| crystal | symmetry | system | functional | result | experimental value |
|---|---|---|---|---|---|
| As1 Ni3 O6 | P-1, triclinic | - | r²SCAN+U | formation energy -1.28 eV per atom | - |
| PbClF | P42/mmc | - | HSE06 | magnetic moment 0.00 μB per atom | - |
| Ge2 Mn2 Y1 | I4/mmm, tetragonal | - | r²SCAN+rVV10 | largest atomic moment 3.48 μB; magnetisation 0.00 T; size of the spin polarisation at Fermi level 0.0 %; lead of parallel spins over the best other order -51 meV per magnetic atom | ordered moment = 2.23 μB (for Mn, 2 K, neutron powder diffraction) |
| CaZrO3 | R-3 | - | r2SCAN | bulk modulus 138 GPa | CaZrO3 (Pnma): bulk modulus = 154 GPa (high-pressure diffraction) |
| Bi2NiMnO6 | R3 | - | r²SCAN+U | largest atomic moment 2.75 μB; magnetisation 0.49 T; lead of parallel spins over the best other order 18 meV per magnetic atom | Bi2NiMnO6 (monoclinic double perovskite, C2): saturation moment per atom = 0.41 μB (ceramic, 5 K, magnetic hysteresis loop) |
| Ba3 Mn4 Ni2 P6 | I4/mmm, tetragonal | - | r2SCAN | magnetic moment 0.00 μB per atom | - |
| Au5 Li3 Na8 O8 | Pm, monoclinic | - | r²SCANh | calculated band gap 2.94 eV | - |
| TiMnPd | P4/nmm | - | r2SCAN | largest atomic moment 3.91 μB; magnetisation 0.00 T; size of the spin polarisation at Fermi level 0.0 %; lead of parallel spins over the best other order -247 meV per magnetic atom | - |
| MgIn2S4 | Fd-3m | - | r2SCAN | formation energy -1.05 eV per atom | - |
| TlVHBr2 | Cmcm | transition: Néel | r²SCAN+U+rVV10 fit to orders | Curie-Weiss temperature by the fit to orders -794 K; magnon bandwidth by the fit to orders 132 meV; magnon speed by the fit to orders 56.5 km/s | - |
| Li4NpO5 | I4/m | - | r2SCAN | shear modulus 59 GPa; Young's modulus 146 GPa | - |
| thallium monosulfide (TlS) | Pnma, orthorhombic | - | r²SCAN+rVV10 | volume 26.6 Å³ per atom | TlS (I4/mcm): volume = 25.76 Å³/atom (diffraction) |
| CsNaSnSe3 | Cmcm | - | r²SCAN+rVV10 | volume 32.3 Å³ per atom | - |
| iron orthotantalate (FeTaO$_{4}$) | P-42$_{1}$m, tetragonal | - | r²SCAN+rVV10 | spin polarisation of a current along its best direction 0.0 %; largest altermagnetic splitting 0.00 eV; mean altermagnetic splitting 0.000 eV; lead of the best altermagnetic order over the best other -2.1 meV per magnetic atom | - |
| CuMn(CO3)2 | P21/c | - | r²SCAN+U | density 4.01 g/cm³; energy above competing phases 1 meV/atom | - |
| C1 I3 Th1 | C2/m, monoclinic | - | r²SCAN+rVV10 | magnetic moment 0.00 μB per atom | - |